Ga3PAs2 (Pmm2), biaxial ε∥ = +1%, (100) plane / DFT-LDA / hole effective mass mh* harmonically averaged over directions: 0.096 m₀
TaMoN (P4/nmm), biaxial ε∥ = -1.5%, (110) plane / r²SCAN / a-axis lattice constant: 3.070 angstrom / unit cell dimension c: 7.718 angstrom / density ρ: 13.28 g cm⁻³ / average distance from each atom to its closest neighbor: 2.168 angstrom / shortest Ta–X distance (X in the first shell): 2.172 angstrom / longest center-to-vertex distance in the Ta coordination polyhedron: 2.233 angstrom [measured: unstrained TaMoN (P4/nmm): a = 3.081, c = 7.8 Å (diffraction)]
GaAl4P5 (Imm2), ε_[010] = +0.5%, uniaxial / GFN1-xTB (tight binding) / volume per atom: 21.7 A^3/atom
Ga3P2As (P3m1), +3.6% shear strain between [1-100] and [0001] / HSE06@PBE / calculated lowest direct band-gap energy E_dir: 2.013 eV
Pb2ZrSnO6 (Cm) / HSE06@PBE / calculated VBM–CBM gap: 3.68 eV
SnSi2O6 (C2/c), +1% biaxial strain in the (100) plane, other dimensions held / HSE06@PBE / calculated lowest direct band-gap energy E_dir: 5.105 eV
Na3Li3P2 (Pmmm) / GGA-PBEsol / a-axis lattice constant: 4.733 angstrom / b: 5.160 angstrom / unit cell dimension c: 8.321 angstrom / density ρ: 1.240 g cm⁻³ / average distance from each atom to its closest neighbor: 2.643 angstrom
Mo2SSe3 (P3m1) / GFN1-xTB (tight binding) (remark: doubtful: it relaxed to a cell whose proportions differ from the given one's by over 8%) / calculated VBM–CBM gap: 0.80 eV
Sn2Ge5Si5 (Pm) / GGA-PBEsol / E_f: 0.08 eV atom⁻¹
MnMoB2 (I-4m2) / DFT-LDA (remark: doubtful: it includes the strain energy of another functional's geometry) / E_f: -0.52 eV atom⁻¹
L12 Pd3Fe / GGA-PBE / K0: 164 GPa [measured: bulk modulus 188 GPa (atomically ordered cubic (Cu3Au type), single crystal, high-pressure single-crystal neutron diffraction)]
vaterite calcium carbonate (Ama2 model), (001) in-plane biaxial strain of +2%, no out-of-plane cell relaxation / GGA-PBE / strain energy: 3.937 meV/atom / half-trace of the in-plane stress tensor (compression negative): 2.804 GPa